| compound | symmetry | system | theory | result | experiment |
|---|---|---|---|---|---|
| PtRhSe2 | R3m, #160 | - | rev-vdW-DF2 | formation enthalpy -0.19 eV atom⁻¹ | - |
| LiTaI6 | R-3, #148 | temperature: 900, bands: hse06, carriers: holes, doping: 19 | AMSET without the carriers' screening of phonons (r²SCAN's bands fitted to HSE06's, with spin-orbit coupling) | AMSET hole drift mobility at T = 900 K 4 cm2/V·s; hole drift mobility along the second-best axis at T = 900 K from AMSET 3 cm2/V·s; POP share of the total hole scattering rate at 900 K (pure crystal) 97 %; Fröhlich scattering rate for holes in the pristine material at 900 K 518.0 per ps; AMSET carrier mobility at a p-type doping level of 10¹⁹ cm⁻³ and T = 900 K 4 cm2/V·s; σ (p = 10¹⁹ cm⁻³, 900 K, AMSET) 7 S/cm | - |
| BeAlBS4 | I-4, #82 | - | HSE06 | computed smallest direct band-gap energy Eg,dir 3.70 eV | - |
| cassiterite (SnO2) | - | - | r²SCAN | mean atomic volume 12.1 Å^3/atom | volume 11.92 Å³/atom (diffraction) |
| Li2In3Ge3 | Imm2, #44 | - | r²SCAN | mean atomic volume 23.0 Å^3/atom | - |
| CaCu2O4 | Pbcm | temperature: 300, grain: 50 | r²SCAN+U | κph ∥ c (300 K, BTE, r2SCAN with Hubbard U) 13.37 W/m·K; κL/κL,bulk for 50 nm grains at 300 K (r2SCAN+U) 57 % | - |
| PtGe2O6 | P-31m, #162 | - | HSE06 | computed smallest direct band-gap energy Eg,dir 2.74 eV | - |
| HfWCo2Si2 | P-4m2, #115 | - | r²SCAN | formation enthalpy -0.50 eV atom⁻¹ | - |
| MnAu7 | Fm-3m, #225 | - | r²SCAN | formation enthalpy -0.08 eV atom⁻¹ | - |
| Rb3Ca2VMo2O12 | C2/c | - | r²SCAN | formation enthalpy -2.59 eV atom⁻¹ | - |
| TlCuCd2Sb2S6 | I-42m, #121 | - | r²SCAN | theoretical density 5.07 g/cm³; energy relative to competing phases 14 meV/atom; crystal binding energy relative to isolated atoms 3.08 eV atom⁻¹ | - |
| MgHg2Se3 | Cmc21 | (100) surface | r²SCAN+rVV10 | surface energy γ 0.27 J/m^2 | - |